DFT results

| crystal | symmetry | case | functional | remark | result | measured |
|---|---|---|---|---|---|---|
| HfMoS8Sn2 | C2/m, #12 | at 1 gigapascals | GGA-PBEsol | - | volume 21.7 Å^3/atom | - |
| Al4PBiSb2 | R3m | - | TASK | - | electron effective mass 0.20 m₀ | - |
| Br3GaRb | C2/m, #12 | - | HSE06 | - | calculated band-gap energy 4.10 eV | - |
| ClFILa | R3m, #160 | -0.75% (0001) biaxial strain | PBEsol+D3 | - | volume 25.7 Å^3/atom | - |
| AlAuZr | F-43m, #216 | (001)-plane biaxial strain: +2%, cell clamped out of plane | GGA-PBEsol | - | total energy per atom referenced to zero strain 13.83 meV atom⁻¹; average of the two in-plane principal stresses (tension taken as positive) 5.229 GPa | - |
| ordered Co2Si0.5Ge0.5 | P4/mmm, #123 | - | HSE06 | doubtful: the run may have ended in a false, metastable or unconverged electronic or spin state | frequency of the highest optical mode at Γ in the computed cell 460.4 cm-1 | - |
| cubic rubidium magnesium chloride | - | -0.5% (110) biaxial strain | PET-OMAD-S+D3(BJ) (machine-learned potential) | - | volume 23.5 Å^3/atom | unstrained RbMgCl3 (P63/mmc): volume = 25.54 Å³/atom (diffraction) |
| TaVMo2 | C2/m | - | AM05 | - | electronic density of states near the Fermi level (within about 0.2 eV) 0.812 states/eV per atom; Fermi-surface average of v_F 5.436 10⁵ m/s | - |
| AlIn2Mg | I-4m2, #119 | -3% (001) biaxial strain | GGA-PBEsol | - | electronic density of states near the Fermi level (within about 0.2 eV) 0.415 states/eV per atom; Fermi-surface average of v_F 12.74 10⁵ m/s; average of the two in-plane principal stresses (tension taken as positive) -1.045 GPa | - |
| SrLa2SnO6 | R-3 | -4.5% uniaxial strain along [11-20] | WC | - | total energy per atom referenced to zero strain 14.65 meV atom⁻¹; uniaxial normal stress (compression negative) -6.314 GPa | - |
| CdK2STe3Th | Pm, #6 | - | GGA-PBEsol | - | volume 34.7 Å^3/atom | - |
| F3H2P | Cmcm, #63 | at 2 gigapascals | HSE06+BSE | - | binding energy of the lowest Q = 0 exciton 2.842 eV; first bright exciton energy E_X 5.694 eV; refractive index at 589 nm including excitonic effects 1.533 | - |